Calculated properties

HSE06+D3 run on InSbSe3 [#36] finished: calculated lowest direct bandgap = 1.473 eV; vs experiment: InSbSe3 (Pnma): band gap 0.92 eV (optical measurement)
hybrid DFT (HSE06) run on GeAs2Te4 [#166] finished: calculated lowest direct bandgap = 0.513 eV, harmonic mean of the directional hole effective masses = 0.172 m₀
HSEsol run on lead hafnium oxide (PbHfO3) [#11], (010) facet, slab thickness = 10.3 Å finished: calculated lowest direct bandgap = 3.731 eV; vs experiment: bulk PbHfO3 (perovskite, Pbam): band gap 3.4 eV (optical measurement)
DFT (r2SCAN) run on Zn2SiO4(101) [#121], slab thickness = 4.0 Å finished: calculated lowest direct bandgap = 3.551 eV; vs experiment: bulk Zn2SiO4 (willemite, R-3): band gap 5.4 eV
HISS run on intermetallic RbMgBi(100) [#129], slab thickness = 4.9 Å finished: calculated lowest direct bandgap = 1.379 eV
DFT (LDA) run on strontium oxide (SrO), (10-11) surface slab, ca. 15 Å thick, outermost oxygen exchanged for selenium finished: calculated lowest direct bandgap = 0.775 eV
hybrid DFT (HSE06) run on Cs2K2HgSb2 [R-3m], (11-20) surface, 6.1 Å film finished: calculated lowest direct bandgap = 1.151 eV
HISS run on strontium magnesium germanide (SrMgGe) [#62] finished: calculated lowest direct bandgap = 0.535 eV
DFT (PBEsol) run on cesium gold bromide (Cs2AuBr7) [#139], (100) facet, slab thickness = 15.9 Å finished: calculated lowest direct bandgap = 1.102 eV
hybrid DFT (HSE06) run on indium aluminum telluride (InAlTe3) [#14] finished: calculated lowest direct bandgap = 1.492 eV
optPBE-vdW run on ordered Cd0.2Zn0.8O [#82] finished: calculated lowest direct bandgap = 0.463 eV
DFT (r2SCAN) run on AgInHfS3 [Cmcm] finished: calculated lowest direct bandgap = 1.017 eV
hybrid DFT (HSE06) run on Pb4SnS4Se(010) [#8], slab thickness = 6.3 Å finished: calculated lowest direct bandgap = 1.016 eV
HISS+SOC run on ordered FrBr0.4I0.6 [#12] finished: calculated lowest direct bandgap = 4.461 eV, harmonic mean of the directional hole effective masses = 1.714 m₀
HISS run on gold indium telluride (AuInTe2) [#49], two-dimensional (2D) nanosheet, 2 ML finished: calculated lowest direct bandgap = 2.504 eV
hybrid DFT (HSE06) run on lead tin sulfide (Pb4SnS5) [#166], (11-20) facet, slab thickness = 6.2 Å finished: calculated lowest direct bandgap = 0.889 eV
HSEsol run on RbAgHgSe2 [C2/m], (010) surface, 4.4 Å film finished: calculated lowest direct bandgap = 2.893 eV
v2-sregTM run on Pb3SeTe2 [#59] finished: calculated lowest direct bandgap = 0.771 eV
r2SCAN+D3(BJ)-ATM run on cesium tantalum oxide (Cs3TaO4) [#121] finished: calculated lowest direct bandgap = 3.782 eV
DFT (r2SCAN) run on indium arsenide (InAs) [#136], (001) facet, slab thickness = 6.5 Å finished: calculated lowest direct bandgap = 0.477 eV; vs experiment: bulk InAs (sphalerite, F-43m): band gap 0.36 eV (at Γ)
HSE12s run on RbBrF2(11-20) [#166], slab thickness = 9.1 Å finished: calculated lowest direct bandgap = 4.994 eV
DFT (PBEsol) run on ordered AlP0.25As0.75(11-20) [#156], slab thickness = 9.9 Å finished: calculated lowest direct bandgap = 1.698 eV
HSE06+D3 run on InGaSTe [#164], two-dimensional (2D) nanosheet, 1-layer finished: calculated lowest direct bandgap = 0.805 eV
sX-LDA run on rubidium gold bromide (RbAuBr4) [#14], (001) facet, slab thickness = 4.4 Å finished: calculated lowest direct bandgap = 2.017 eV